| crystal | space group | case | method | mean atomic volume [Å^3/atom] | expt. |
|---|---|---|---|---|---|
| VRuSi | F-43m, No. 216 | - | PBEsol | 15.1 | - |
| InN | F-43m, No. 216 | - | PBEsol | 15.5 | InN (P63mc): volume = 15.39 Å³/atom (diffraction) |
| akimotoite (MgSiO3) | R-3, No. 148 | pressurized to 6 GPa | rigid-ion Morse (force field) | 9.0 | MgSiO3 (R-3) at ambient pressure: volume = 8.75 Å³/atom (diffraction) |
| fluorite-type AuIn2 | - | pressurized to 8 GPa | PBEsol | 21.3 | AuIn2 (Fm-3m) at ambient pressure: volume = 22.91 Å³/atom (diffraction) |
| zinc-blende AlAs | F-43m | - | LDA | 22.4 | volume = 22.67 Å³/atom (diffraction) |
| YTiGa | P4/nmm, No. 129 | - | LDA | 20.2 | - |
| MgHgSe2 | R3m, No. 160 | - | PET-OMAD-S (machine-learned potential) | 27.4 | - |
| CdCl2-type CdBr2 | - | pressurized to 4 GPa | PBE+D3(BJ) | 25.6 | - |
| RbLuS2 | R-3m, No. 166 | - | PBE | 26.6 | volume = 26.25 Å³/atom (293 K, diffraction) |
| WMo2Ru | Fm-3m, No. 225 | - | PET-OMAD-S (machine-learned potential) | 15.0 | - |
| Sr3LaBi2 | Immm, No. 71 | - | PBEsol | 36.7 | - |
| shandite-type Ni3Sn2S2 | R-3m, No. 166 | uniaxial strain ∥ [0001]: +2.4% | LDA | 15.5 | unstrained Ni3Sn2S2 (R-3m): volume = 16.25 Å³/atom (diffraction) |
| hexagonal graphite (C) | - | - | LDA | 8.6 | volume = 8.82 Å³/atom (diffraction) |
| hexagonal Ti3Sn | - | - | LDA | 16.8 | - |
| NbVFe2Sb2 | P-4m2, No. 115 | - | PBEsol | 16.4 | - |
| MgZn2O3 | I4/mmm | -2.25% uniaxial strain along [001] | PET-OMat-S (machine-learned potential) | 10.0 | - |
| face-centered cubic Pt | - | +1.5% isotropic strain within the (001) plane | EAM (force field) | 15.1 | unstrained Pt (Fm-3m): volume = 15.08 Å³/atom (diffraction) |
| cubic Na3SbSe4 | I-43m | +1.5% biaxial strain in the (001) plane | PBEsol | 25.8 | unstrained Na3SbSe4 (I-43m): volume = 26.38 Å³/atom (diffraction) |
| rock-salt PbSe | - | -0.5% isotropic strain within the (111) plane | PET-MAD-S 1.6 (machine-learned potential) | 29.5 | unstrained PbSe (Fm-3m): volume = 28.67 Å³/atom (298 K, diffraction) |
| antifluorite Be2C | - | +1.6% isotropic strain within the (001) plane | PBE | 7.1 | unstrained Be2C (Fm-3m): volume = 6.77 Å³/atom (diffraction) |
| delafossite LaCuO2 | R-3m | at 16 GPa | PBEsol | 15.8 | LaCuO2 (R-3m) at ambient pressure: volume = 18.10 Å³/atom (diffraction) |
| HfMoN2 | P-6m2, No. 187 | - | r2SCAN | 10.9 | - |
| Ti2Ga | P63/mmc, No. 194 | -3% isotropic strain within the (0001) plane | MACE-MPA-0 (machine-learned potential) | 15.6 | unstrained Ti2Ga (P63/mmc): volume = 16.15 Å³/atom (diffraction) |
| Ga2BAs2Sb | I-4m2, No. 119 | - | PBEsol | 21.1 | - |
| Ga4SbAs3 | P-43m | - | GFN1-xTB (tight binding) | 25.3 | - |
| O3-NaCoO2 | R-3m, No. 166 | pressurized to 5 GPa | PBE | 9.4 | - |
| B2 RuAl | Pm-3m | - | r2SCAN | 13.3 | volume = 13.39 Å³/atom (diffraction) |
| NaInF2 | R-3m, No. 166 | - | SevenNet-l3i5 (machine-learned potential) | 16.6 | - |
| CrB-type NbB | Cmcm | - | PBEsol | 11.2 | volume = 11.39 Å³/atom (diffraction) |
| hcp Zn | P63/mmc | at 15 GPa | PBEsol | 12.5 | Zn (P63/mmc) at ambient pressure: volume = 15.21 Å³/atom (diffraction) |
| rock-salt ZrC | - | - | PBE | 13.0 | volume = 12.98 Å³/atom (298 K, diffraction) |
| PdRh3 | Pm-3m | - | PBEsol | 13.8 | - |